First-principles data

Formula  Symmetry  System  Theory  Atomic volume [Å^3/atom]  observed
MoPt2-type VPt2  -  -  r2SCAN+rVV10  14.3  volume 14.39 Å³/atom (diffraction)
YAgO2  P63/mmc  -  r2SCAN meta-GGA  16.5  -
BaPdZn2Ge  Imm2  at 2 GPa  r2SCAN meta-GGA  20.8  -
SrCaO2  I41/amd  -3% uniaxial strain along [110]  rigid-ion Morse (force field)  15.1  -
ZrNb2Si2C5  P3m1  -  HSEsol  12.7  -
BaCuF4  P4/mbm  -  PBE0  16.5  BaCuF4 (Cmc21): volume 14.46 Å³/atom (diffraction)
PbZnBr2I2  C2/m  -  r2SCAN+rVV10  33.4  -
Ga5P2As2Sb  R3m  -  r2SCAN+SOC  22.9  -
Cd3ZnSTe3  Amm2  -  DFT-LDA  29.5  -
nickel digermanide  Fm-3m  -  r2SCAN+rVV10  15.1  -
MgBe2ZnSe2S2  P2  -  r2SCAN meta-GGA  19.1  -
GaTeH  P-1  -  rVV10  25.4  -
TaW2  Cmcm  -  r2SCAN+SOC  16.5  -
ZrNbRu2  Fm-3m  -  r2SCAN meta-GGA  16.5  -
In2Ga3As4Sb  R3m  -1% biaxial strain in the (0001) plane  PET-OMAD-S (machine-learned potential)  25.7  -
tetragonal TaNi3  -  under biaxial strain of -1.2% in the (100) plane  DFT (PBEsol)  11.8  unstrained TaNi3 (I4/mmm): volume 12.26 Å³/atom (diffraction)